First-principles data

| crystal | space group | case | method | remark | calculated band gap [eV] | experiment |
|---|---|---|---|---|---|---|
| AgHg₂InTe₄ | I4̄2m | - | HSE06+D3 | - | 0.6 | - |
| Hf₈Tl₂C₇ | R3̄m | - | r²SCAN+rVV10 | - | 0.0 | - |
| Cs₂BeSiTe₄ | C2 | - | r2SCAN | - | 1.8 | - |
| Al2SnO5 | Cmcm | - | r2SCAN | - | 4.0 | - |
| Ag2Al2Te3S | C2 | - | HSE06 | - | 2.2 | - |
| TbMnSi | P4/nmm | - | r2SCAN | 4f levels left out | 0.0 | - |
| Gd₁₅CuSi₈O₄₀ | P1 | - | HSE06 | - | 2.2 | - |
| Y₂Be₂SiO₇ | P2₁ | - | HSE06 | - | 6.2 | - |
| Nb2O5 | P64 | - | HSE06 | - | 3.5 | Nb2O5 (phase not stated): band gap 3.4 eV (approximate) |
| Al₂W₃N₆ | Cm | - | HSE06 | - | 1.6 | - |
| Ni₃SbAs | Pnma | - | r2SCAN | - | 0.0 | - |
| sodium hexafluoroscandate | Ia3̄ | - | HSE06 | - | 9.0 | - |
| Cd₇InP₁₆ | P1 | NSP calculation | r²SCANh | - | 1.1 | - |
| RbGa6Ge | R-3m | - | r²SCAN+rVV10 | - | 0.0 | - |
| ZnAl2GeAs4 | I-42m | - | HSE06 | - | 1.6 | - |
| In2HfTe4 | P-3m1 | - | QSGW | - | 0.8 | - |
| BiIn3S6 | C2/m | - | HSE06 | - | 1.8 | - |
| MgCdTe2 | I-42d | - | HSE06+D3 | - | 2.6 | - |
| Sr₁₁CaSi₄Se₁₀ | P2₁/m | - | HSE06 | - | 1.6 | - |
| InGaS₃ | P6₁ | - | r2SCAN | - | 2.6 | band gap 2.73 eV (imaging spectroscopic ellipsometry) |
| Ag₆AuSc₅(SeO₄)₁₂ | C2/m | - | HSE06 | - | 1.6 | - |
| Ni10Ge3O16 | R-3m | - | r²SCAN+U | - | 3.1 | - |
| Cd2Zn2TeSe3 | C2 | - | HSE06 | - | 1.8 | - |
| NaZr₇Al₆C₁₀Bi₂ | P3̄m1 | - | r2SCAN | - | 0.0 | - |